First-principles data

When hR3-calcium disilicide (+2.4% biaxial strain in the (0001) plane) is calculated with DFT (PBEsol) (remark: without LO-TO splitting), the ω$_{max}$(Γ) is 391 cm⁻¹. As measured, unstrained CaSi2 (layered Zintl phase, R-3m) has a highest zone-centre phonon of 415 cm⁻¹ (powder, Raman spectroscopy).
When titanium monocarbide in Fm$\bar{3}$m (on the lattice of VC) is calculated with optB86b-vdW (remark: without LO-TO splitting), the ω$_{max}$(Γ) is 651 cm⁻¹.
When HfSSe in P2/m (-1% uniaxial strain along [001]) is calculated with PET-OMat-S+D3(BJ) (machine-learned potential) (remark: without LO-TO splitting), the ω$_{max}$(Γ) is 312 cm⁻¹.
When AgPtAu$_2$ in P$\bar{6}$m2 is calculated with MACE-MPA-0 (machine-learned potential) (remark: without LO-TO splitting), the ω$_{max}$(Γ) is 136 cm⁻¹.
We ran SevenNet-0 (machine-learned potential) on Hf$_3$NbO$_8$ in P$\bar{4}$m2 (remark: without LO-TO splitting) and found that its ω$_{max}$(Γ) is 614 cm⁻¹.
When ordered Ta$_{0.4}$Nb$_{0.6}$N in P$\bar{6}$m2 is calculated with SevenNet-l3i5 (machine-learned potential) (remark: without LO-TO splitting), the ω$_{max}$(Γ) is 717 cm⁻¹.
We ran r2SCAN meta-GGA on PbTiO$_2$Se in P4/mmm (remark: without LO-TO splitting) and found that its ω$_{max}$(Γ) is 371 cm⁻¹.
When yttrium orthoaluminate in R$\bar{3}$c is calculated with DFT (PBE) (remark: without LO-TO splitting), the ω$_{max}$(Γ) is 738 cm⁻¹.
We ran GFN1-xTB (tight binding) on AlB$_7$N$_6$P$_2$ in Pm (remark: without LO-TO splitting) and found that its ω$_{max}$(Γ) is 1766 cm⁻¹.
When perovskite potassium trifluorozincate (+2% uniaxial strain along [001]) is calculated with DFT (PBEsol) (remark: without LO-TO splitting), the ω$_{max}$(Γ) is 433 cm⁻¹. In the lab, unstrained KZnF3 (cubic perovskite, Pm-3m) shows a highest zone-centre phonon of 440 cm⁻¹ (highest of three infrared-active f1u modes, infrared absorption).
We ran PET-OMAD-S (machine-learned potential) on CdZnTe2 in P-4m2 (remark: without LO-TO splitting) and found that its ω$_{max}$(Γ) is 174 cm⁻¹.
We ran rigid-ion Morse (force field) on alpha-quartz germania in P3$_2$21 (remark: without LO-TO splitting) and found that its ω$_{max}$(Γ) is 1041 cm⁻¹. Measurements on it find a highest zone-centre phonon of 960 cm⁻¹ (Raman).
When LuAP in R3c is calculated with SevenNet-0+D3(BJ) (machine-learned potential) (remark: without LO-TO splitting), the ω$_{max}$(Γ) is 751 cm⁻¹.
When LiInAuSn in F$\bar{4}$3m is calculated with DFT (PBEsol) (remark: without LO-TO splitting), the ω$_{max}$(Γ) is 230 cm⁻¹.
We ran DFT (PBEsol) on B2 iron rhodium in Pm$\bar{3}$m (-4.5% biaxial strain in the (001) plane) (remark: without LO-TO splitting) and found that its ω$_{max}$(Γ) is 221 cm⁻¹.
We ran PET-OMat-S (machine-learned potential) on YSc$_2$N$_3$ in I4/mmm (+2.4% biaxial strain in the (001) plane) (remark: without LO-TO splitting) and found that its ω$_{max}$(Γ) is 584 cm⁻¹.
When CdGeCS in Pmm2 (on the lattice of ZnGeCS) is calculated with PET-MAD-S 1.6 (machine-learned potential) (remark: without LO-TO splitting), the ω$_{max}$(Γ) is 829 cm⁻¹.
We ran r2SCAN meta-GGA on BaCdOS in Cmcm (remark: without LO-TO splitting) and found that its ω$_{max}$(Γ) is 563 cm⁻¹.
We ran MACE-MPA-0 (machine-learned potential) on CaNd2FeO6 in R-3 (remark: without LO-TO splitting) and found that its ω$_{max}$(Γ) is 500 cm⁻¹.
We ran DFT-LDA on BaMg$_2$Bi$_2$ in P$\bar{3}$m1 (+2.4% uniaxial strain along [0001]) (remark: without LO-TO splitting) and found that its ω$_{max}$(Γ) is 223 cm⁻¹.
When zinc-blende scandium mononitride (at 4.5 GPa) is calculated with DFT (PBE) (remark: without LO-TO splitting), the ω$_{max}$(Γ) is 508 cm⁻¹. Measurements on ScN (Fm-3m) find a highest zone-centre phonon of 340.7 cm⁻¹ (film, spectroscopic ellipsometry).
When indium(III) phosphide (+2% uniaxial strain along [111]) is calculated with DFT (PBEsol) (remark: without LO-TO splitting), the ω$_{max}$(Γ) is 293 cm⁻¹. In experiments on unstrained InP (zinc blende, F-43m), the highest zone-centre phonon is 305 cm⁻¹ (single crystal, 300 K, Raman scattering).
We ran GFN1-xTB (tight binding) on SnSi9 in Imm2 (remark: without LO-TO splitting) and found that its ω$_{max}$(Γ) is 473 cm⁻¹.
We ran PET-MAD-S 1.6 (machine-learned potential) on La$_4$N$_3$F$_3$ in P2/m (remark: without LO-TO splitting) and found that its ω$_{max}$(Γ) is 555 cm⁻¹.